First-principles data

r2SCAN+rVV10 run on PtPbO4 [Cmmm] (remark: doubtful: it includes the strain energy of another functional's geometry) finished: E_f = -0.84 eV/atom
r²SCAN run on Li3BrICl [Cc], -1.5% biaxial strain in the (100) plane finished: lowest zone-center optical phonon frequency (negative if imaginary) = 36.36 cm-1, direction-averaged optical dielectric constant = 2.786, directionally averaged long-wavelength refractive index = 1.669
r²SCAN run on InGaZnO4 [R3m], +1.5% uniaxial strain along [1-100], other dimensions held finished: total (electronic + ionic) dielectric constant = 10.9
MACE-MPA-0 (machine-learned potential) run on Ga2Pd2HfLa [P-3m1] finished: lowest zone-center optical phonon frequency (negative if imaginary) = 57.46 cm-1
r2SCAN+SOC run on Heusler NbCo2Al [Fm-3m], +1.6% biaxial strain in the (001) plane, other dimensions held finished: density of electronic states g(E) within roughly 0.2 eV on either side of the Fermi level = 0.215 states/eV per atom, maximum atom-resolved spin moment = 1.208 Bohr magnetons, largest orbital moment magnitude on any atom = 0.034 Bohr magnetons; vs experiment: unstrained NbCo2Al (Fm-3m): ordered moment 0.67 μB (for Co)
GGA-PBEsol run on RhHf2 [P-3m1] finished: lowest zone-center optical phonon frequency (negative if imaginary) = 93.64 cm-1
optB86b-vdW run on Sn2PbSe2Te [P3m1] (remark: doubtful: it includes the strain energy of another functional's geometry) finished: E_f = -0.45 eV/atom
PET-OMat-S (machine-learned potential) run on PtMn2W [P4/mmm] finished: Hill-averaged shear modulus G_H = 94.80 GPa, modulus of elasticity (Hill average) = 211.4 GPa, second-order elastic constant C11 = 164.9 GPa, second-order elastic constant C12 = -3.18 GPa, second-order elastic constant C13 = 97.33 GPa, second-order elastic constant C33 = 227.8 GPa
PET-OMAD-S (machine-learned potential) run on Zr2InN [R3m] (remark: without LO-TO splitting) finished: top zone-centre optical mode = 512 cm-1
MS-B86bl run on AlGaCa2 [Cmcm] finished: density of electronic states g(E) within roughly 0.2 eV on either side of the Fermi level = 0.644 states/eV per atom
PET-OMat-S (machine-learned potential) run on Rb2VI3F [Immm], on the lattice of K2VI3F finished: lowest zone-center optical phonon frequency (negative if imaginary) = 28.69 cm-1
r²SCAN run on Al3Ga4N7 [R3m] finished: atomic volume = 8.9 Å3/atom
HISS run on Au4BC [P4/mmm] finished: atomic volume = 14.8 Å3/atom
MACE-MPA-0 (machine-learned potential) run on ZnCo3C [Pm-3m] finished: atomic volume = 10.4 Å3/atom
optB86b-vdW run on Pt4Nb3 [I4/mmm] (remark: doubtful: it includes the strain energy of another functional's geometry) finished: E_f = -0.61 eV/atom
HSE12s run on Y2Pt3Si [R-3m] finished: atomic volume = 17.8 Å3/atom
r²SCAN run on Be2KCsBr6 [Cm] finished: calculated VBM–CBM gap = 5.08 eV
r²SCAN run on Mg2SnTl2Te4 [C2/m] finished: effective mass of electrons = 0.21 m_0
HSE run on SrCa2SSe2 [Immm] finished: atomic volume = 26.7 Å3/atom
GGA-PBEsol run on fergusonite NbLaO4, +2.4% biaxial strain in the (001) plane finished: energy difference ΔE with respect to the unstrained lattice = 5.552 meV per atom, average in-plane normal stress (+ tensile, − compressive) = 2.229 GPa
r²SCAN run on InCu3Mg3 [R-3m], on the lattice of Mg3Rh3In (remark: doubtful) finished: density of electronic states g(E) within roughly 0.2 eV on either side of the Fermi level = 0.302 states/eV per atom
r²SCAN run on In6N3PAs2 [P31m], at 8 GPa finished: density of electronic states g(E) within roughly 0.4 eV on either side of the Fermi level = 0.120 states/eV per atom
v2-sregTM run on CaBa2S3 [Immm] (remark: doubtful) finished: effective mass of electrons = 0.44 m_0
r2SCAN+SOC run on SnSi3Ge4 [P-43m] finished: atomic volume = 23.0 Å3/atom